DFT results

When barium oxide (BaO<sub>3</sub>) (space group Aea2) is calculated with derived from a search for surface states (r²SCAN) (remark: may differ on a face or cut of like energy), the semilocal E<sub>g</sub>(surface)/E<sub>g</sub>(bulk) is 95 %.
When Ca3AlAs3 (space group Pnma) is calculated with DD-r²SCANH with spin-orbit coupling, the calculated energy gap is 1.5 eV.
We ran DFT (r2SCAN) on Sc8OsAu2 (space group C2/m) and found that its net magnetization is 0.0 Bohr magnetons per atom.
We ran r²SCAN+rVV10 on C<sub>4</sub>H<sub>6</sub>ON<sub>2</sub>S<sub>2</sub> (space group P-1) and found that its mean atomic volume is 11 Å3/atom. Experiment gives it a volume of 11.99 Å³/atom (296 K, diffraction).